Simulation summary

| Formula | Space group | Case | Functional | Result | expt. |
|---|---|---|---|---|---|
| orthorhombic TiVSi₄ | Amm2 | in the TiNbSi₄ lattice | TPSS | calculated band gap 0.00 eV | - |
| Sc2GaAl2N5 | C2/m | on the lattice of Sc2InAl2N5 | rev-vdW-DF2 | hole mass (harmonic mean over directions) 0.444 m_e | - |
| tetragonal NbO₂ | I4₁/amd | P = 6 GPa | PBE | volume 11.7 Å³ per atom | NbO2 (I41/a) at ambient pressure: volume = 11.71 Å³/atom (diffraction) |
| tetragonal SiGa | I-4m2 | - | PBEsol | energy of formation 0.20 eV per atom | - |
| trigonal W₂S₃Te | P3m1 | - | GW (G0W0@PBEsol) | calculated band gap 0.94 eV | - |
| monoclinic ScInAl₂N₄ | Pm | uniaxial strain ∥ [010]: +2.4% | PBE | mean electron mass 0.25 electron masses | - |
| rhombohedral Pb₂ZrTiO₆ | R3m | - | HSE06 | calculated smallest direct gap 4.274 eV | - |
| cubic TiTaRu₄ | F-43m | in the TiTaNi₄ lattice | WC | density of states within about 0.2 eV of the Fermi level 0.996 states/eV per atom | - |
| Al5C3N | P63/mmc | +2% uniaxial strain along [0001], other dimensions held | PBEsol | static permittivity 21.3 | - |
| GeO2 | Pa-3 | - | PBEsol | lattice constant a 4.711 Å; density 6.648 g/cm³; mean distance to the nearest neighbour 1.925 Å; shortest distance from Ge to its first shell of neighbours 1.925 Å; longest distance from Ge to its first shell of neighbours 1.925 Å | GeO2 (phase not stated): density = 4.228 g/cm³ (298 K) |
| hexagonal HfMoN₂ | P-6m2 | - | LDA | volume 10.3 Å³ per atom | - |
| hexagonal Y₂InGaS₆ | P-6m2 | P = 4.5 GPa | r²SCAN | calculated band gap 0.84 eV | - |
| orthorhombic InCuO | Cmme | - | r²SCAN | energy of formation -0.54 eV per atom | - |
| rhombohedral Hf₂Zr₃CN₄ | R-3m | (0001) plane strained biaxially by -0.5% | PET-MAD-S 1.6 (machine-learned potential) | volume 12.1 Å³ per atom | - |
| monoclinic MgZnO₂ | Cm | - | r²SCAN | lattice constant a 21.34 Å; lattice constant b 3.263 Å; lattice constant c 5.632 Å; density 4.273 g/cm³; mean distance to the nearest neighbour 1.967 Å; β of the conventional cell 105.2 ° | - |
| hcp Ru | P63/mmc | at 2 GPa | PBEsol | density of states within about 0.2 eV of the Fermi level 0.759 states/eV per atom; mean Fermi velocity 7.053 10⁵ m/s | - |